We ran r²SCAN+D3(BJ) on tetragonal In2SbAs [P-4m2] and found that its atomic volume is 31 Å³ per atom.
We ran WC on tetragonal RuHfSn2O6 [P4/mmm] (on the lattice of Sn2HfZrO6) and found that its net magnetization is 0.2 Bohr magnetons per atom.
When orthorhombic Pb2MgS2Se [Immm] (-1.2% biaxial strain in the (001) plane) is calculated with DFT (LDA), the strain energy is 2.630 meV/atom and the average in-plane stress (tensile positive) is -1.544 GPa.
We ran MACE-MPA-0 (machine-learned potential) on trigonal SnMgN2 [P3m1] (-1.6% biaxial strain in the (11-20) plane) and found that its atomic volume is 14 Å³ per atom.
We ran DFT-PBE on K2PbSiTe4 [C2/m] (-1.5% biaxial strain in the (001) plane) and found that its near-Fermi-level density of states (DOS, window half-width ≈ 0.2 eV) is 0.498 states/eV per atom, its strain energy is 2.336 meV/atom and its average in-plane stress (tensile positive) is -0.709 GPa.
We ran LDA+U on a sheet of PbO and found that its E_vac − E_CBM is 2.4 eV.
We ran PET-OMat-S (machine-learned potential) on L12 Pd3Ti and found that its formation enthalpy is -0.7 eV per atom. Experimentally, Pd3Ti (P63/mmc) has a formation enthalpy of -260 kJ/mol.
We ran r²SCAN+D3(BJ) on orthorhombic AlB3N4 [Imm2] and found that its theoretical electronic band gap is 2.9 eV.
We ran DFT-PBEsol on A15 Ti3Ir [Pm-3n] and found that its near-Fermi-level density of states (DOS, window half-width ≈ 0.2 eV) is 1.345 states/eV per atom.
We ran DFT-PBE on cubic BiPb2ScO6 [Fm-3m] and found that its lowest ω_opt(Γ) (< 0 if imaginary) is -174.8 1/cm.
We ran DFT (LDA) on lime (CaO) and found that its formation enthalpy is -3.4 eV per atom. Experimentally, it has a formation enthalpy of -635.09 kJ/mol.
When Hf2SnPtS8 [P2/m] (-0.8% uniaxial strain along [100]) is calculated with PBE+D3(BJ), the electron effective mass is 0.48 m_0.
When trigonal Zn2Mg2S3Se [P3m1] (+1.6% biaxial strain in the (0001) plane) is calculated with DFT-PBEsol, the strain energy is 3.693 meV/atom and the average in-plane stress (tensile positive) is 1.768 GPa.
We ran GW (G0W0 from PBE) on cubic perovskite CsGeBr3 and found that its theoretical electronic band gap is 1.2 eV.
When a 2D sheet of HfSe2 is calculated with DFT-r2SCAN, the valence band maximum below the vacuum level is 5.9 eV.
We ran RPBE on NiAs-type BeTe [P63/mmc] (remark: doubtful: it includes the strain energy of another functional's geometry) and found that its total energy per atom referenced to the zinc-blende (B3) structure is 499.6 meV/atom.